{"compound": "Zr4SiN5", "space_group": "R-3m, rhombohedral", "method": "PET-OMAD-S (machine-learned potential)", "VRH shear modulus G [GPa]": 133.1, "VRH-averaged elastic modulus E [GPa]": 338.0, "single-crystal elastic constant C11 [GPa]": 385.9, "single-crystal elastic constant C12 [GPa]": 174.5, "single-crystal elastic constant C13 [GPa]": 163.2, "single-crystal elastic constant C33 [GPa]": 433.1}
{"compound": "InSnO3", "space_group": "P-31m, trigonal", "method": "SevenNet-0 (machine-learned potential)", "VRH shear modulus G [GPa]": 18.56, "VRH-averaged elastic modulus E [GPa]": 50.86, "single-crystal elastic constant C11 [GPa]": 131.1, "single-crystal elastic constant C12 [GPa]": 53.96, "single-crystal elastic constant C13 [GPa]": 37.97, "single-crystal elastic constant C33 [GPa]": 84.57}
{"compound": "LiIn2Te3I", "space_group": "Cm", "method": "PET-OMAD-S (machine-learned potential)", "VRH shear modulus G [GPa]": 8.27, "VRH-averaged elastic modulus E [GPa]": 21.14, "Poisson's ratio from the Hill-averaged bulk and shear moduli": 0.277, "longitudinal acoustic velocity (polycrystalline average) [km/s]": 2.307, "transverse wave speed cT in a polycrystalline solid [km/s]": 1.280, "ΘD (elastic) [K]": 129.7}
{"compound": "In2BiAs", "space_group": "P-4m2", "method": "PBEsol", "VRH shear modulus G [GPa]": 17.43, "VRH-averaged elastic modulus E [GPa]": 46.19, "single-crystal elastic constant C11 [GPa]": 71.03, "single-crystal elastic constant C12 [GPa]": 25.65, "single-crystal elastic constant C13 [GPa]": 35.44, "single-crystal elastic constant C33 [GPa]": 60.59}
{"compound": "Rb4KNaAs2", "space_group": "P-6m2", "method": "PET-OMAD-S (machine-learned potential)", "VRH shear modulus G [GPa]": 7.12, "VRH-averaged elastic modulus E [GPa]": 18.24, "single-crystal elastic constant C11 [GPa]": 24.54, "single-crystal elastic constant C12 [GPa]": 12.08, "single-crystal elastic constant C13 [GPa]": 7.01, "single-crystal elastic constant C33 [GPa]": 24.11}
{"compound": "RbPtO6I", "space_group": "P312, trigonal", "system": "on the lattice of KPtO6I", "method": "r²SCAN", "VRH shear modulus G [GPa]": 32.84, "VRH-averaged elastic modulus E [GPa]": 86.78, "single-crystal elastic constant C11 [GPa]": 190.4, "single-crystal elastic constant C12 [GPa]": 107.6, "single-crystal elastic constant C13 [GPa]": 43.83}
{"compound": "Mg2HgZnTe4", "space_group": "R3m, rhombohedral", "method": "PET-OMat-S (machine-learned potential)", "VRH shear modulus G [GPa]": 13.52, "VRH-averaged elastic modulus E [GPa]": 35.97, "single-crystal elastic constant C11 [GPa]": 56.80, "single-crystal elastic constant C12 [GPa]": 26.25, "single-crystal elastic constant C13 [GPa]": 22.16, "single-crystal elastic constant C33 [GPa]": 63.59}
{"compound": "Cu3TaS3Te", "space_group": "R3m", "method": "MACE-MPA-0 (machine-learned potential)", "VRH shear modulus G [GPa]": 22.09, "VRH-averaged elastic modulus E [GPa]": 53.91, "single-crystal elastic constant C11 [GPa]": 61.64, "single-crystal elastic constant C12 [GPa]": 14.68, "single-crystal elastic constant C13 [GPa]": 20.99, "single-crystal elastic constant C33 [GPa]": 52.57}
{"compound": "CoNi2Ag3Pt6", "space_group": "Pm, monoclinic", "method": "SevenNet-0 (machine-learned potential)", "VRH shear modulus G [GPa]": 38.30, "VRH-averaged elastic modulus E [GPa]": 106.9, "Poisson's ratio from the Hill-averaged bulk and shear moduli": 0.395, "longitudinal acoustic velocity (polycrystalline average) [km/s]": 3.821, "transverse wave speed cT in a polycrystalline solid [km/s]": 1.590, "ΘD (elastic) [K]": 215.9}
{"compound": "Ca2PdZn2", "space_group": "Immm", "method": "PET-OMat-S (machine-learned potential)", "VRH shear modulus G [GPa]": 19.72, "VRH-averaged elastic modulus E [GPa]": 52.15, "Poisson's ratio from the Hill-averaged bulk and shear moduli": 0.322, "longitudinal acoustic velocity (polycrystalline average) [km/s]": 4.007, "transverse wave speed cT in a polycrystalline solid [km/s]": 2.054, "ΘD (elastic) [K]": 242.5}
{"compound": "TaW3Ir2", "space_group": "Cmmm, orthorhombic", "method": "MACE-MPA-0 (machine-learned potential)", "VRH shear modulus G [GPa]": 64.97, "VRH-averaged elastic modulus E [GPa]": 181.8, "Poisson's ratio from the Hill-averaged bulk and shear moduli": 0.399, "longitudinal acoustic velocity (polycrystalline average) [km/s]": 4.451, "transverse wave speed cT in a polycrystalline solid [km/s]": 1.823, "ΘD (elastic) [K]": 244.8}
{"compound": "Rb2Al2As2O", "space_group": "C2/m, monoclinic", "method": "PBEsol", "VRH shear modulus G [GPa]": 23.28, "VRH-averaged elastic modulus E [GPa]": 56.91, "median optical transition energy [eV]": 4.641, "Poisson's ratio from the Hill-averaged bulk and shear moduli": 0.222, "longitudinal acoustic velocity (polycrystalline average) [km/s]": 4.085}
{"compound": "CsRbRuCl4Br2", "space_group": "I-4m2", "method": "PET-OMat-S (machine-learned potential)", "VRH shear modulus G [GPa]": 5.08, "VRH-averaged elastic modulus E [GPa]": 12.94, "single-crystal elastic constant C11 [GPa]": 16.92, "single-crystal elastic constant C12 [GPa]": 5.95, "single-crystal elastic constant C13 [GPa]": 6.80, "single-crystal elastic constant C33 [GPa]": 13.03}
{"compound": "CuMoO4-III", "method": "PBEsol", "remark": "not the ground state", "VRH shear modulus G [GPa]": 47.66, "VRH-averaged elastic modulus E [GPa]": 122.7, "Poisson's ratio from the Hill-averaged bulk and shear moduli": 0.287, "longitudinal acoustic velocity (polycrystalline average) [km/s]": 5.323, "transverse wave speed cT in a polycrystalline solid [km/s]": 2.910, "ΘD (elastic) [K]": 434.5}
{"compound": "BaSrMgGa2P4", "space_group": "Cm, monoclinic", "method": "SevenNet-l3i5 (machine-learned potential)", "VRH shear modulus G [GPa]": 21.42, "VRH-averaged elastic modulus E [GPa]": 55.79, "Poisson's ratio from the Hill-averaged bulk and shear moduli": 0.302, "longitudinal acoustic velocity (polycrystalline average) [km/s]": 4.315, "transverse wave speed cT in a polycrystalline solid [km/s]": 2.298, "ΘD (elastic) [K]": 267.6}
{"compound": "In2AgSb", "space_group": "P4/mmm, tetragonal", "method": "PET-OMat-S (machine-learned potential)", "remark": "doubtful: it relaxed to a cell whose proportions differ from the given one's by over 8%", "VRH shear modulus G [GPa]": 4.19, "VRH-averaged elastic modulus E [GPa]": 12.22, "single-crystal elastic constant C11 [GPa]": 58.32, "single-crystal elastic constant C12 [GPa]": 53.44, "single-crystal elastic constant C13 [GPa]": 41.96, "single-crystal elastic constant C33 [GPa]": 65.91}
{"compound": "SrGaF5", "space_group": "Immm", "method": "PET-MAD-S 1.6 (machine-learned potential)", "VRH shear modulus G [GPa]": 19.65, "VRH-averaged elastic modulus E [GPa]": 54.26, "Poisson's ratio from the Hill-averaged bulk and shear moduli": 0.381, "longitudinal acoustic velocity (polycrystalline average) [km/s]": 5.194, "transverse wave speed cT in a polycrystalline solid [km/s]": 2.278, "ΘD (elastic) [K]": 305.1}
{"compound": "CuHg2AlSe4", "space_group": "I-42m, tetragonal", "method": "PET-OMat-S (machine-learned potential)", "VRH shear modulus G [GPa]": 19.27, "VRH-averaged elastic modulus E [GPa]": 51.29, "single-crystal elastic constant C11 [GPa]": 65.30, "single-crystal elastic constant C12 [GPa]": 41.09, "single-crystal elastic constant C13 [GPa]": 43.74, "single-crystal elastic constant C33 [GPa]": 68.47}
{"compound": "MnCo8", "space_group": "I4/mmm, tetragonal", "method": "SevenNet-l3i5 (machine-learned potential)", "VRH shear modulus G [GPa]": 74.92, "VRH-averaged elastic modulus E [GPa]": 170.4, "single-crystal elastic constant C11 [GPa]": 238.8, "single-crystal elastic constant C12 [GPa]": -67.25, "single-crystal elastic constant C13 [GPa]": 59.26, "single-crystal elastic constant C33 [GPa]": 125.7}
{"compound": "TaP", "space_group": "Fm-3m, cubic", "method": "PET-OMat-S (machine-learned potential)", "VRH shear modulus G [GPa]": 72.93, "VRH-averaged elastic modulus E [GPa]": 192.8, "energy relative to the I41md phase [meV per atom]": 517.8, "Poisson's ratio from the Hill-averaged bulk and shear moduli": 0.322, "longitudinal acoustic velocity (polycrystalline average) [km/s]": 5.049, "transverse wave speed cT in a polycrystalline solid [km/s]": 2.589}
{"compound": "RbAgSiF6", "space_group": "P312, trigonal", "method": "SevenNet-0+D3(BJ) (machine-learned potential)", "VRH shear modulus G [GPa]": 5.86, "VRH-averaged elastic modulus E [GPa]": 16.20, "single-crystal elastic constant C11 [GPa]": 48.76, "single-crystal elastic constant C12 [GPa]": 42.48, "single-crystal elastic constant C13 [GPa]": 14.41, "single-crystal elastic constant C33 [GPa]": 17.56}
{"compound": "Zn2Al2S2Se3", "space_group": "P-3m1, trigonal", "method": "LDA", "VRH shear modulus G [GPa]": 25.56, "VRH-averaged elastic modulus E [GPa]": 66.22, "single-crystal elastic constant C11 [GPa]": 118.1, "single-crystal elastic constant C12 [GPa]": 45.96, "single-crystal elastic constant C13 [GPa]": 24.03}
{"compound": "zinc-blende ZnSe", "experimental value": "shear modulus = 28.9 GPa (polycrystal, ultrasonic pulse-echo overlap), Young's modulus = 67.2 GPa (cubic), C11 = 85.9 GPa (zinc blende), C12 = 52.4 GPa (zinc blende), C44 = 40 GPa (zincblende, 298 K), Poisson's ratio = 0.28 (polycrystal, CVD)", "method": "PET-MAD-S 1.6 (machine-learned potential)", "VRH shear modulus G [GPa]": 30.21, "VRH-averaged elastic modulus E [GPa]": 77.73, "single-crystal elastic constant C11 [GPa]": 86.53, "single-crystal elastic constant C12 [GPa]": 47.75, "single-crystal elastic constant C44 [GPa]": 40.67, "Poisson's ratio from the Hill-averaged bulk and shear moduli": 0.286}
{"compound": "BeHg2Se2Te", "space_group": "P3m1, trigonal", "method": "PBEsol", "VRH shear modulus G [GPa]": 19.11, "VRH-averaged elastic modulus E [GPa]": 51.19, "single-crystal elastic constant C11 [GPa]": 76.91, "single-crystal elastic constant C12 [GPa]": 36.12, "single-crystal elastic constant C13 [GPa]": 38.48, "single-crystal elastic constant C33 [GPa]": 103.6}
{"compound": "Pb2CaB6O12", "space_group": "R-3", "method": "MACE-MPA-0 (machine-learned potential)", "VRH shear modulus G [GPa]": 22.91, "VRH-averaged elastic modulus E [GPa]": 57.45, "single-crystal elastic constant C11 [GPa]": 119.5, "single-crystal elastic constant C12 [GPa]": 31.74, "single-crystal elastic constant C13 [GPa]": 6.04, "single-crystal elastic constant C33 [GPa]": 56.26}
{"compound": "Sr2Ca3Ni2", "space_group": "C2/m", "method": "PET-OMat-S (machine-learned potential)", "VRH shear modulus G [GPa]": 12.73, "VRH-averaged elastic modulus E [GPa]": 32.55, "Poisson's ratio from the Hill-averaged bulk and shear moduli": 0.278, "longitudinal acoustic velocity (polycrystalline average) [km/s]": 3.636, "transverse wave speed cT in a polycrystalline solid [km/s]": 2.017, "ΘD (elastic) [K]": 212.3}
{"compound": "MgCdTe2", "space_group": "P-4m2, tetragonal", "method": "PBEsol+D3(BJ)", "VRH shear modulus G [GPa]": 10.69, "VRH-averaged elastic modulus E [GPa]": 29.50, "single-crystal elastic constant C11 [GPa]": 61.28, "single-crystal elastic constant C12 [GPa]": 27.36, "single-crystal elastic constant C13 [GPa]": 35.61}
{"compound": "CdMg5S6", "space_group": "P3m1, trigonal", "method": "PBEsol", "VRH shear modulus G [GPa]": 18.02, "VRH-averaged elastic modulus E [GPa]": 49.05, "single-crystal elastic constant C11 [GPa]": 89.44, "single-crystal elastic constant C12 [GPa]": 46.69, "single-crystal elastic constant C13 [GPa]": 40.54}
{"compound": "KNaZn3O4", "space_group": "Cm, monoclinic", "method": "MACE-MPA-0 (machine-learned potential)", "VRH shear modulus G [GPa]": 28.73, "VRH-averaged elastic modulus E [GPa]": 76.15, "Poisson's ratio from the Hill-averaged bulk and shear moduli": 0.325, "longitudinal acoustic velocity (polycrystalline average) [km/s]": 5.141, "transverse wave speed cT in a polycrystalline solid [km/s]": 2.615, "ΘD (elastic) [K]": 360.7}
{"compound": "Zr3RuSi3", "space_group": "C2/m, monoclinic", "method": "PET-OMat-S (machine-learned potential)", "VRH shear modulus G [GPa]": 85.61, "VRH-averaged elastic modulus E [GPa]": 216.3, "Poisson's ratio from the Hill-averaged bulk and shear moduli": 0.263, "longitudinal acoustic velocity (polycrystalline average) [km/s]": 6.505, "transverse wave speed cT in a polycrystalline solid [km/s]": 3.687, "ΘD (elastic) [K]": 472.0}
{"compound": "BeFe2Si", "space_group": "P4/mmm, tetragonal", "method": "PET-OMat-S (machine-learned potential)", "VRH shear modulus G [GPa]": 105.6, "VRH-averaged elastic modulus E [GPa]": 269.5, "single-crystal elastic constant C11 [GPa]": 287.6, "single-crystal elastic constant C12 [GPa]": 147.6, "single-crystal elastic constant C13 [GPa]": 155.0, "single-crystal elastic constant C33 [GPa]": 317.9}
{"compound": "Mo2IrNiSi2", "space_group": "F-43m", "method": "PET-OMat-S (machine-learned potential)", "VRH shear modulus G [GPa]": 41.74, "VRH-averaged elastic modulus E [GPa]": 116.8, "single-crystal elastic constant C11 [GPa]": 238.6, "single-crystal elastic constant C12 [GPa]": 170.0, "single-crystal elastic constant C44 [GPa]": 47.60, "Poisson's ratio from the Hill-averaged bulk and shear moduli": 0.399}